Computed values

Compound & Symmetry & Method & Formation energy [eV per atom] & measured \\
\hline
wadeite-type potassium tetrasilicate & - & MACE-MPA-0 (a learned potential that was trained on PBE), at its own relaxed structure and not DFT's & -2.57 & K2Si4O9 (phase not stated): formation enthalpy -1035 kcal/mol, or -2.9921 eV/atom (298 K, crystalline, from the elements) \\
monoclinic tungsten dioxide & - & GGA-PBE & -1.90 & formation enthalpy -589.5 kJ/mol, or -2.037 eV/atom (298.15 K) \\
RbBiGeS4 & P21/c & HSEsol & -0.71 & - \\
lithium trivanadate (LiV3O8) & P2_1/m & GGA-PBE & -2.31 & - \\
Pt2B & P6_3/mmc & optB88-vdW & -0.15 & - \\
CuB2O4 & I-42d & PBE0 & -2.07 & - \\
SnIrMn & F-43m & revPBE & -0.14 & - \\
hexaindium heptasulfide (In6S7) & P2_1/m & RPBE & -0.47 & - \\
NaYbS2 & R-3m & vdW-DF-cx & -1.66 & - \\
orthorhombic platinum silicide & Pnma & HSE & -0.78 & formation enthalpy -120 kJ/mol, or -0.62 eV/atom (298.15 K) \\
AgHf & P4/nmm & HSE06+D3 & -0.13 & - \\
In2Li2GeSe6 & Cc & rev-vdW-DF2 & -0.68 & - \\
orthorhombic lanthanum indate & Pnma & r²SCAN & -2.80 & - \\
B20 cobalt monosilicide & P2_13 & r²SCAN & -0.47 & formation enthalpy -100 kJ/mol, or -0.52 eV/atom (298 K) \\
xenotime ytterbium phosphate & - & GGA-PBE & -2.70 & formation enthalpy -1937 kJ/mol (powder, 298 K, oxide-melt drop solution calorimetry) \\
rock-salt cobalt(II) oxide & Fm-3m & r²SCAN & -1.09 & formation enthalpy -237.9 kJ/mol (cubic, 298.15 K) \\